{"formula": "Ge3SiO8", "sg": "No. 65", "case": "+0.5% isotropic strain within the (001) plane", "xc": "PBE", "calculated bandgap energy [eV]": 1.8}
{"formula": "InGa2AlO6", "sg": "No. 146", "xc": "mBJ", "hole eff. mass (directional harmonic avg.) [m0]": 2.157}
{"formula": "CO2", "sg": "No. 180", "xc": "PBEsol", "V/N [Å3/atom]": 8, "lab value": "CO2 (Pa-3): volume = 14.82 Å³/atom (150 K, diffraction)"}
{"formula": "wurtzite CdO", "xc": "MACE-MPA-0 (machine-learned potential)", "enthalpy of formation [eV per atom]": -1.1, "lab value": "CdO (fcc, Fm-3m): formation enthalpy = -258.2 kJ/mol, or -1.338 eV/atom (298 K)"}
{"formula": "CdZn3Te4", "sg": "No. 38", "xc": "AM05", "V/N [Å3/atom]": 30}
{"formula": "CoNi2Sn6", "sg": "I4/mmm", "case": "-2.4% biaxial strain in the (001) plane, other dimensions held", "xc": "CHGNet 0.3.0 (machine-learned potential)", "E_strain [meV per atom]": 15.38, "average in-plane stress (σ_xx + σ_yy)/2 (tensile > 0) [GPa]": -4.958}
{"formula": "Pb2FeNbO6", "sg": "No. 25", "case": "spin polarization neglected", "xc": "LDA+U", "total energy with respect to the ferromagnetically initialised solution [meV per Fe atom]": 2022}
{"formula": "Fe2CoMn", "sg": "No. 160", "case": "-1% isotropic strain within the (0001) plane", "xc": "PBE", "remark": "doubtful", "cell parameter a [Å]": 2.460, "c [Å]": 24.52, "ρ_calc [g/cm^3]": 8.744, "average nearest-neighbor distance [Å]": 2.446, "shortest Mn–neighbor distance in the first coordination shell [Å]": 2.431, "maximum first-shell Mn–neighbour separation r_max [Å]": 2.485}
{"formula": "InGa2PAs2", "sg": "No. 44", "xc": "PBE", "polycrystalline transverse sound velocity [km s⁻¹]": 2.749, "Debye temperature from elastic constants [K]": 312.6}
{"formula": "h-BN", "sg": "P63/mmc", "xc": "rev-vdW-DF2", "frequency of the lowest Γ-point optical mode (negative values denote imaginary frequencies) [cm^-1]": 36.01}
{"formula": "InGaSe2", "sg": "No. 186", "xc": "PBE+D3(BJ)", "incompressibility [GPa]": 28}
{"formula": "GaBN2", "sg": "P3m1", "xc": "r2SCAN", "hole eff. mass (directional harmonic avg.) [m0]": 0.716}
{"formula": "InBi", "sg": "No. 71", "case": "uniaxial strain ε = +1% along [100]", "xc": "PBEsol", "remark": "doubtful", "E_strain [meV per atom]": 0.887}
{"formula": "MgMn4S6", "sg": "No. 148", "case": "-3.6% biaxial (0001) strain at constant perpendicular cell length", "xc": "WC", "magnetic moment per atom [Bohr magnetons per atom]": 0.0}
{"formula": "Ni2HfTiO6", "sg": "No. 146", "xc": "PBEsol", "V/N [Å3/atom]": 10}
{"formula": "NbAs", "sg": "No. 109", "case": "at the lattice parameters of NbP", "xc": "PET-OMat-S (machine-learned potential)", "frequency of the lowest Γ-point optical mode (negative values denote imaginary frequencies) [cm^-1]": 160.5}
{"formula": "WMoN2", "sg": "No. 164", "case": "-1% isotropic strain within the (11-20) plane", "xc": "revPBE", "density of states within about 0.2 eV of the Fermi energy [states/eV per atom]": 0.423, "Fermi-surface average of v_F [10⁵ m/s]": 7.501}
{"formula": "CoBiTe", "sg": "P2/m", "xc": "PBE", "cell parameter a [Å]": 5.523, "lattice parameter b [Å]": 3.852, "c [Å]": 6.422, "ρ_calc [g/cm^3]": 9.632, "average nearest-neighbor distance [Å]": 2.584, "angle between the a and c axes of the conventional cell [deg]": 93.56}
{"formula": "MoReS4", "sg": "No. 6", "case": "uniaxial strain ε = +1% along [100]", "xc": "LDA", "density of states within about 0.2 eV of the Fermi energy [states/eV per atom]": 0.432, "E_strain [meV per atom]": 0.657, "longitudinal stress in uniaxial tension (+) or compression (−) [GPa]": 1.471}
{"formula": "GeSi2C3", "sg": "P63mc", "xc": "PET-OMat-S (machine-learned potential)", "enthalpy of formation [eV per atom]": 0.0}
{"formula": "HfZrO4", "sg": "No. 7", "case": "-0.5% isotropic strain within the (001) plane", "xc": "GLLB-SC", "electron band mass [m0]": 2.35}
{"formula": "CaMn2Sb2", "sg": "No. 164", "xc": "HSE06", "magnetic moment per atom [Bohr magnetons per atom]": 0.0}
{"formula": "Fe9PtPd2", "sg": "No. 123", "case": "-1% isotropic strain within the (001) plane", "xc": "PBEsol", "magnetic moment per atom [Bohr magnetons per atom]": 2.1}
{"formula": "BaPbSr2Hf4O12", "sg": "No. 139", "case": "+1% biaxial (001) strain at constant perpendicular cell length", "xc": "r2SCAN", "average nearest-neighbor distance [Å]": 2.235, "shortest O–neighbor distance in the first coordination shell [Å]": 2.045, "maximum first-shell O–neighbour separation r_max [Å]": 2.082}